Calculated properties

Within DFT-LDA, KNa2AgO2 in I4/mmm is found to have a calculated minimum direct band gap of 2.291 eV.

BaSn3S4 in Cmmm was studied in optB88-vdW, where its calculated minimum direct band gap equals 0.169 eV.

BaCa3Se4 in Cmmm (lattice fixed to that of BaCa3S4) was studied in LDA (VWN), where its calculated minimum direct band gap equals 1.515 eV.

Ge4SiC3 in P-6m2 was studied in r2SCAN meta-GGA, where its calculated minimum direct band gap equals 0.491 eV.

4H-Ge was studied in r2SCANh, where its calculated minimum direct band gap equals 0.708 eV and its median of the energy distribution of optical transitions equals 3.990 eV.

Cs2PbGe2Te4 in C2/m was studied in r2SCAN meta-GGA, where its calculated minimum direct band gap equals 1.012 eV.

Within r2SCANh, SrTe3 in P-421m (at 0.5 GPa) is found to have a calculated minimum direct band gap of 1.587 eV.

MgZn5S6 in C222 (-3% axial strain along [001] at fixed cross-section) was studied in DFT (PBEsol), where its calculated minimum direct band gap equals 2.307 eV.

Within HSE06 hybrid DFT, Ba2Mg2Sb2O in I4/mmm is found to have a calculated minimum direct band gap of 0.643 eV.

AgCuS in Cmcm was studied in PBEsol+D3 (remark: doubtful: it relaxed to a cell whose proportions differ from the given one's by over 8%), where its calculated minimum direct band gap equals 1.069 eV. In the lab, AgCuS (room-temperature orthorhombic (beta), Cmc21) shows a band gap of 0.9 eV (optical diffuse reflectance).

Al4PBiSb2 in I-42m was studied in SCAN, where its calculated minimum direct band gap equals 0.902 eV.

Within DSH, BaZnGe2O6 in R-3 (lattice fixed to that of SrZnGe2O6) is found to have a calculated minimum direct band gap of 7.266 eV.